With rVV10, we obtain for CSe2 (P42/mnm) (at 2 GPa, started as P41212) an enthalpy difference with respect to the P42/mnm structure of -2.85 meV atom⁻¹.

Calculations on InGaMgO₄ (R3m, rhombohedral) (biaxial ε∥ = +1.6%, (0001) plane) with revTPSS yield an average electron effective mass of 0.23 m_e.

With DFT (PBEsol), we obtain for TiAu₂ (I4/mmm, tetragonal) a mean density of states in a window of roughly ±0.2 eV centred on EF of 0.618 states/eV per atom, an average vF of 2.044 10⁵ m/s, a spin polarisation of the electronic states near the Fermi level of 30.73 % and a maximum local spin moment of 0.227 μ_B.

Calculations on CrMnPd₆ (P4/mmm, tetragonal) with TPSS yield a mean density of states in a window of roughly ±0.2 eV centred on EF of 1.172 states/eV per atom, a spin polarisation of the electronic states near the Fermi level of 22.25 % and a maximum local spin moment of 3.916 μ_B.

Calculations on chalcopyrite ZnGeP2 (I-42d) (+3% uniaxial strain along [110]) with DFT (r2SCAN) yield a calculated energy band gap of 1.32 eV. As measured, unstrained ZnGeP2 (I-42d) has a band gap of 2.0 eV (single crystal, absorption edge and electroreflectance).

Calculations on ordered TiMnCoGa₀.₅Al₀.₅ (P-4m2, tetragonal) with DFT (LDA) yield an elastic stiffness constant C13 of 154.3 GPa, an elastic stiffness constant C33 of 335.3 GPa, an elastic stiffness constant C44 of 119.6 GPa, a maximum local spin moment of 0.794 μ_B, a spin-orbit-induced magnetic anisotropy energy (positive for an easy axis) of 0.000 meV atom⁻¹ and a volumetric magnetocrystalline anisotropy Kmc (positive for easy axis, negative for easy plane) of 0.001 MJ/m³.

Calculations on Ag2Mo2O7 (P-1) (-2% biaxial strain in the (100) plane) with r2SCAN-L yield a calculated smallest direct gap of 2.150 eV. In experiments on unstrained Ag2Mo2O7 (P-1), the smallest direct gap is 2.71 eV (diffuse reflectance).

Calculations on Co₂RhNi₂Al₅ (P4mm, tetragonal) with AM05+SOC (remark: doubtful) yield a magnetization M of 0.01 μ_B/atom.

Calculations on MoAl5 (R-3c) with DFT (r2SCAN) yield a mean density of states in a window of roughly ±0.4 eV centred on EF of 0.253 states/eV per atom and a ΔE (vs. P321 phase) of 2.48 meV atom⁻¹.

With PET-OMat-S (machine-learned potential), we obtain for TaNbGe (P-62m, hexagonal) a B0 of 187 GPa.

With hybrid DFT (HSE06), we obtain for Cs₂SrTe₂ (Ibam, orthorhombic) a formation energy of -1.40 eV per atom.

Calculations on Bi₂SbGaS₆ (R3m, rhombohedral) with HSE06+D3(BJ) yield a calculated energy band gap of 1.14 eV.

Calculations on CHN5O3 (Cc) (-2.4% uniaxial strain along [001], other dimensions held) with DFT (LDA) yield a hole effective mass (harmonic mean over directions) of 4.019 m_e.

With DFT (r2SCAN), we obtain for TlGaTe2 (Ama2) (remark: doubtful) a hole effective mass (harmonic mean over directions) of 0.733 m_e. As measured, TlGaTe2 (I4/mcm) has a hole mass of 0.73 m_e (Hall effect analysis).

Calculations on Mg₂Y₃Sn (P-3m1, trigonal) (constrained to the Mg₂Y₃Al lattice) with DFT (r2SCAN) yield a ⟨dNN⟩ of 3.155 angstrom and an average of the 8 shortest interatomic distances from the Sn site of 3.220 angstrom.

Calculations on Bi₂SbS₄ (Imma, orthorhombic) (-2% strain applied along the [100] axis) with DFT (PBEsol) yield a cell volume per atom of 25.8 Å3/atom.

With HSE06+D3, we obtain for ordered Sc₂Se₁.₅Te₁.₅ (R-3m, rhombohedral) (+1.5% (0001) biaxial strain, out-of-plane dimension fixed) a calculated smallest direct gap of 2.061 eV, an elastic strain energy of 3.792 meV atom⁻¹ and a half-trace of the in-plane stress tensor (compression negative) of 1.522 GPa.

With hybrid DFT (HSE06), we obtain for HfInS₂ (R-3m, rhombohedral) a calculated energy band gap of 0.00 eV.

Calculations on nickel monosilicide (Pmmn, orthorhombic) (shear strain of +3.38% between the [001] and [010] directions) with r2SCAN+rVV10 yield an optical reflectivity at a wavelength of 589 nm of 52.27 %, a n at 589 nm of 3.296, an imaginary refractive index (589 nm) of 3.027, a n at 193 nm of 1.947 and an imaginary refractive index (193 nm) of 2.650. As measured, NiSi (Pnma) has a refractive index of 1.167 (at 213.8 nm, polycrystalline film).

With DFT (PBEsol), we obtain for MgTiN₂ (P3m1, trigonal) an elastic stiffness constant C33 of 409.0 GPa, an elastic stiffness constant C44 of 1.77 GPa and a VRH Poisson's ratio of 0.417.

With HSE03, we obtain for Sr₂PtAuGa₁₂ (I4/mmm, tetragonal) (constrained to the Sr₂PtAuAl₁₂ lattice) a mean density of states in a window of roughly ±0.4 eV centred on EF of 0.261 states/eV per atom.

With PBE0, we obtain for ordered KCaAs₀.₂₅P₀.₇₅ (Amm2, orthorhombic) a calculated energy band gap of 2.91 eV.

With HISS, we obtain for Xe (P63/mmc) (at 4 GPa) (remark: doubtful: it includes the strain energy of another functional's geometry) a relative enthalpy ΔH vs. the face-centered cubic structure of 0.020 meV atom⁻¹.

With SCAN, we obtain for SrPd₂In (Pmma, orthorhombic) a mean density of states in a window of roughly ±0.2 eV centred on EF of 0.384 states/eV per atom.